Formula, Symmetry, Case, Method, Remark, Result, lab value
Ga15CuAs15At, #8, -, r²SCANh, -, net magnetization 0.00 Bohr magnetons per atom, -
W3Sr4S7, #225, -, "r²SCAN, harmonic", -, "lowest zone-center optical phonon frequency from r2SCAN (imaginary modes shown as negative) 52 cm⁻¹; frequency of the top phonon branch at Γ at the r2SCAN level, ignoring LO-TO splitting 341 cm⁻¹; lowest phonon frequency at cell-doubling wave vectors from r2SCAN (negative values denote imaginary modes) 42 cm⁻¹; most negative vibrational frequency with the r2SCAN meta-GGA (0 if all frequencies are real) 0 cm⁻¹; maximum phonon frequency (r2SCAN) 341 cm⁻¹; avg. phonon freq. (DFT, r2SCAN) 187 cm⁻¹", -
rhombohedral FeLaO3, -, -, r²SCAN+U, -, ΔE_f -2.84 eV atom⁻¹, FeLaO3 (Pnma): formation enthalpy -1351 kJ/mol (compiled experimental thermochemistry)
Ba4RhPd3, P-3m1, (01-11) surface, r²SCAN, -, specific surface energy 0.64 J/m², -
BeGeN2, #115, -, r²SCAN, -, ΔE vs. competing phases 6 meV atom⁻¹, -
Rh2LaB2(001), #139, -, r²SCAN, "on (001), nearest to B and La", dissociative chemisorption energy of CH4 with fragments on neighbouring sites at the r²SCAN level -0.38 eV, -
Na2H3IO6, #146, -, HSE, -, calculated direct band gap 5.09 eV, -
NaCa3AlAs2Se2, C2/c, -, an optimally tuned hybrid with spin-orbit coupling, -, calculated band-gap energy 2.62 eV, -
ThSiPO2N3, #14, -, HSE, -, calculated band-gap energy 4.83 eV, -
Pd4Zr4Lu3, #139, -, r²SCAN, -, bulk modulus 105 GPa, -
SnTe, R3m, -, r²SCAN+rVV10, -, ΔE_f -0.28 eV atom⁻¹, "SnTe (NaCl structure (B1), Fm-3m): formation enthalpy -61.2 kJ/mol (298 K)"
ZnMgPBr, #33, -, HSE, -, V/N 29.1 Å^3/atom, -
RhPtO4(10-2), #10, -, r²SCAN, -, work function 6.22 eV, -
Ti8As2S9, #12, -, r²SCAN, -, V/N 19.3 Å^3/atom, -
WSbAsSe2, #29, -, r²SCAN, -, r2SCAN electronic dielectric constant 18.80, -
Na4NbAlAs4, I222, interstitial H, "the study of a defect (r²SCAN, against HSE06's band edges)", -, mid-gap defect formation energy in the most favourable chemical-potential limit 1.46 eV, -
GeV2O6H2, #62, -, r²SCAN+U, -, V/N 9.6 Å^3/atom, -
ordered In3AsSe2.5S0.5, #25, -, derived from a search for surface states (r²SCAN+rVV10), -, "semi-local surface gap normalised to the bulk value, E_g,surf/E_g,bulk 100 %", -
CoFe3B8(210), #6, -, r²SCAN, -, specific surface energy 2.20 J/m², -
MnTiV4O14, P-3, -, r²SCAN+U, -, elastic shear modulus 29 GPa; Young's modulus E 66 GPa, -
Na2CaMg(PO4)2, P21/c, -, r²SCAN, -, density 3.16 g/cm3; ΔE vs. competing phases -5 meV atom⁻¹; cohesive energy of the solid 5.32 eV atom⁻¹, "density 3.17 g/cm³ (brianite, X-ray density)"
CoGa2, Fddd, -, r²SCAN, -, elastic shear modulus 51 GPa; Young's modulus E 136 GPa, -
Ga16Co7Sc, #12, -, r²SCAN, -, ΔE_f -0.17 eV atom⁻¹, -
Fe8GaGe2, Immm, -, r²SCAN, -, mean energy for a set of vacant lattice sites 1.25 eV, -